DFT (LDA) run on Nb₂O₅ (I4/mmm, No. 139), under an applied pressure of 1.5 GPa (remark: doubtful) finished: directionally averaged hole effective mass (harmonic mean) = 1.452 m_e
PET-OMat-S (machine-learned potential) run on ordered Ga₀.₂₅Al₀.₇₅As₀.₇₅Sb₀.₂₅ (Imm2, No. 44) finished: polycrystalline longitudinal elastic wave velocity v_l = 5.099 km s⁻¹, isotropic aggregate V_S = 2.957 km s⁻¹, Debye temperature from elastic constants = 333.2 K
HSE06@PBE run on BiLaO₃ (R3c, No. 161), uniaxial strain ε = -1% along [0001] finished: calculated minimum direct band gap = 4.442 eV
rSCAN run on cubic AlLaO₃ finished: calculated bandgap energy = 4.04 eV [observed: AlLaO3 (R-3c): band gap = 5.6 eV (single crystal, optical measurement)]